Computed values

Formula	Symmetry	System	lab value	Method	Remark	Volume [Å3/atom]
B2 NiAl	Pm-3m	-	volume 11.96 Å³/atom (diffraction)	GGA-PBEsol	-	12
cubic potassium fluoride (KF)	Fm-3m	(001) biaxial strain, ε = -1%	unstrained KF (Fm-3m): volume 19.11 Å³/atom (diffraction)	PBEsol+D3	-	18
cesium silver antimony bromide double perovskite	Fm-3m	-	-	r²SCAN	-	35
AlB2-type hafnium diboride	P6/mmm	-	volume 9.90 Å³/atom (diffraction)	GGA-PBEsol	-	10
zinc-blende ZnS	F-43m	-	volume 19.09 Å³/atom (diffraction)	WC	-	20
NaAlSi	P4/nmm	at 4 GPa	NaAlSi (P4/nmm) at ambient pressure: volume 21.03 Å³/atom (diffraction)	DFT-LDA	-	18
B2 ZrRu	-	under 4 GPa	ZrRu (Pm-3m) at ambient pressure: volume 17.16 Å³/atom (diffraction)	PET-OMat-S (machine-learned potential)	-	17
zinc-blende cadmium selenide	-	-2.4% strain applied along the [001] axis	unstrained CdSe (P63mc): volume 28.05 Å³/atom (diffraction)	GGA-PBEsol	-	28
cubic LaSc3As4	Pm-3m	-	-	PET-OMAD-S (machine-learned potential)	-	22
hexagonal diamond Si	P63/mmc	at 2 GPa	Si (Fd-3m) at ambient pressure: volume 20.02 Å³/atom (diffraction)	PET-OMat-S (machine-learned potential)	-	20
cubic ordered Nb0.5Ta0.5Mo	Fm-3m	-	-	DFT-LDA	-	16
L12 AuCu3	Pm-3m	under 8 GPa	AuCu3 (Pm-3m) at ambient pressure: volume 13.08 Å³/atom (diffraction)	PET-OMAD-S (machine-learned potential)	-	12
rock-salt sodium fluoride	Fm-3m	-1% strain applied along the [110] axis	unstrained NaF (Fm-3m): volume 12.49 Å³/atom (341 K, diffraction)	GGA-PBEsol	-	12
cubic Ga3InN	Pm-3m	-	-	GGA-PBEsol	-	17
rock-salt lanthanum phosphide	Fm-3m	-0.75% strain applied along the [001] axis	unstrained LaP (Fm-3m): volume 27.18 Å³/atom (diffraction)	r²SCAN	-	28
hcp Li	P63/mmc	-3% uniaxial strain along [0001]	unstrained Li (P63/mmc): volume 21.34 Å³/atom (78 K, diffraction)	GGA-PBEsol	-	20
hexagonal titanium diboride	-	-	volume 8.55 Å³/atom (diffraction)	r²SCAN	-	9
YCd	Pm-3m	-	volume 25.72 Å³/atom (diffraction)	GGA-PBEsol	-	25
zinc-blende BeSe	F-43m	+0.75% uniaxial strain along [111]	-	GFN1-xTB (tight binding)	-	17
full-Heusler ScPd2Sn	-	-	volume 17.19 Å³/atom (diffraction)	DFT-LDA	-	17
cubic Li2PtIn	F-43m	-	-	revTPSS	-	16
cubic HfPtSi	F-43m	(111) biaxial strain, ε = +0.75%	unstrained HfPtSi (Pnma): volume 15.91 Å³/atom (diffraction)	SevenNet-l3i5 (machine-learned potential)	-	19
zinc-blende silicon carbide	-	+1% strain applied along the [110] axis	unstrained SiC (F-43m): volume 10.35 Å³/atom (diffraction)	PBE+D3	doubtful	10
SrGaSnH	P3m1	-	volume 22.59 Å³/atom (diffraction)	PET-OMAD-S (machine-learned potential)	-	21
tetragonal B2NAs	P-4m2	-1.5% strain applied along the [110] axis	-	GFN1-xTB (tight binding)	-	9
B1 strontium telluride	-	under 2 GPa	-	GGA-PBE	-	36
cubic ordered Rb0.75Na0.25Br	Pm-3m	-	-	GGA-PBEsol	-	37
cubic VFe2In	Fm-3m	-	-	PET-OMAD-S (machine-learned potential)	-	13
hexagonal beryllium (Be)	P63/mmc	(10-10) biaxial strain, ε = -1.5%	unstrained Be (P63/mmc): volume 8.11 Å³/atom (diffraction)	GGA-PBEsol	-	8
Ga2PAs	R-3m	-	-	GGA-PBEsol	-	18
tetragonal Al2BP3	I-4m2	-	-	RPBE	-	18
cubic silver sulfide (Ag2S)	Pn-3m	-	Ag2S (P21/c): volume 18.93 Å³/atom (diffraction)	MACE-MPA-0 (machine-learned potential)	-	27